Calculated properties

Sn2PtS4Se2 (P3m1), on the lattice of Ti2PtS4Se2 by MVS → calculated electronic band gap 1.15 eV
In3AlAs3Bi (R3m, no. 160) by DFT-r2SCAN → calculated electronic band gap 0.00 eV
CaSr2As2 (P-3m1) by GW (G₀W₀@r2SCAN) → calculated electronic band gap 1.47 eV
Cr4HfTi (F-43m, no. 216) by DFT-HSE06 → calculated electronic band gap 0.00 eV
ZnBeGeSiAs4 (I-4, no. 82) by HSE03 → calculated electronic band gap 1.19 eV
Zr4Cu (I4/mmm), on the lattice of Zr4Ag by SG4 → calculated electronic band gap 0.00 eV
Pb2GeSi2 (R-3m, no. 166), lattice parameters set to Sn2GeSi2 values by TM → calculated electronic band gap 0.00 eV
MgHfPtZn (F-43m), -0.75% biaxial strain in the (001) plane by DFT-HSE06 → calculated electronic band gap 0.00 eV
CdAu2I4 (P-42m, no. 111) by DFT-r2SCAN → calculated electronic band gap 1.27 eV
Sn2GeSi5 (Cmm2, no. 35) by HSEsol+SOC → calculated electronic band gap 0.56 eV
PdBaO3 (P63mc, no. 186), ε_[11-20] = -2.4%, uniaxial by DFT-HSE06 → calculated electronic band gap 3.27 eV
CuIrAg4 (I422, no. 97) by DFT-HSE06 → calculated electronic band gap 0.00 eV
ZnCdTe2 (R3m, no. 160), [1-100]–[0001] shear strain: +6.75% by PBEsol+D3(BJ) → calculated electronic band gap 0.76 eV
Na2FrAsTe4 (I-42m, no. 121) by DFT-HSE06 → calculated electronic band gap 1.17 eV
LiIr3 (P4/mmm, no. 123) by MN12-SX → calculated electronic band gap 0.00 eV
B2NP (R3m, no. 160) by DFT-PBEsol (remark: doubtful: the gap is so narrow that the bands may be crossed or inverted) → calculated electronic band gap 0.02 eV
Sc3LaO6 (R-3, no. 148), lattice parameters set to YSc3O6 values by DFT-r2SCAN → calculated electronic band gap 4.61 eV
NaCl-type magnesium telluride by DFT-HSE06 → calculated electronic band gap 1.04 eV; vs lab value: MgTe (zincblende, F-43m): band gap = 3.4 eV (direct, low temperature)
YAlWO6 (P312) by HISS+SOC → calculated electronic band gap 5.27 eV
Al6PdLu2 (P-3m1, no. 164) by DFT-HSE06 → calculated electronic band gap 0.00 eV
TaTiP (Pmmn, no. 59), lattice parameters set to TiVP values by DFT-PBEsol → calculated electronic band gap 0.00 eV
RuLaSi3 (Fmm2, no. 42) by HISS → calculated electronic band gap 0.00 eV; vs lab value: RuLaSi3 (I4mm): band gap = 0 eV (a metal, no gap)
Al2Si2SO5 (Cm, no. 8) by HISS → calculated electronic band gap 6.45 eV
Sr4O2SBr2 (C2/m) by DFT-HSE06 → calculated electronic band gap 3.55 eV
AgTlSe (P4/nmm, no. 129) by DFT-HSE06 → calculated electronic band gap 1.03 eV
RhAgZnH6 (F-43m, no. 216) by MS2 → calculated electronic band gap 1.64 eV
PdIrBaO6 (P312, no. 149), (0001)-plane biaxial strain: -2.4%, cell clamped out of plane by DFT-HSE06 → calculated electronic band gap 1.48 eV
LaAuAgGe2 (I-4m2) by DFT-HSE06 → calculated electronic band gap 0.00 eV
NbFe2In (Fm-3m), -1% biaxial strain in the (110) plane by DFT-r2SCAN → calculated electronic band gap 0.18 eV
SnCdCa (P63mc, no. 186), lattice parameters set to SrCdSn values by DFT-HSE06 → calculated electronic band gap 0.00 eV
MgB2C2 (Pnnm, no. 58) by DFT-PBEsol → calculated electronic band gap 1.19 eV
NiCN2 (nickel carbodiimide) (R-3m, no. 166) by GW (G₀W₀@r2SCAN) → calculated electronic band gap 2.86 eV